r2SCAN meta-GGA gives orthorhombic cobalt arsenide (CoAs) (space group Pnma, no. 62) a shear modulus G of 86.1 GPa, a Young's modulus E of 219 GPa, a Poisson coefficient of 0.27, a ρ of 8.42 g/cm^3, a bulk modulus of 160 GPa and an elastic anisotropy index Aᵁ of 0.25. Experiment gives CoAs (Pnma) a density of 8.28 g/cm³ (modderite, calculated from X-ray cell) and a bulk modulus of 123 GPa (MnP-type orthorhombic, high-pressure diffraction).
r2SCAN meta-GGA predicts that monoclinic ZnRh2Ca2 (space group C2/c, no. 15) has a shear modulus G of 27.9 GPa, a Young's modulus E of 74.6 GPa, a Poisson coefficient of 0.33, a ρ of 5.74 g/cm^3, a bulk modulus of 73.9 GPa and an elastic anisotropy index Aᵁ of 0.54.
r2SCAN meta-GGA gives Zr2Cu2Sn (space group Cmmm) a shear modulus G of 52.9 GPa, a Young's modulus E of 139 GPa, a Poisson coefficient of 0.31, a ρ of 7.92 g/cm^3, a bulk modulus of 120 GPa and an elastic anisotropy index Aᵁ of 0.81.
r2SCAN meta-GGA gives orthorhombic Ag2Mg10La (space group Fmmm, no. 69) a shear modulus G of 26.8 GPa, a Young's modulus E of 67.5 GPa, a Poisson coefficient of 0.26, a ρ of 3.37 g/cm^3, a bulk modulus of 46.6 GPa and an elastic anisotropy index Aᵁ of 0.50.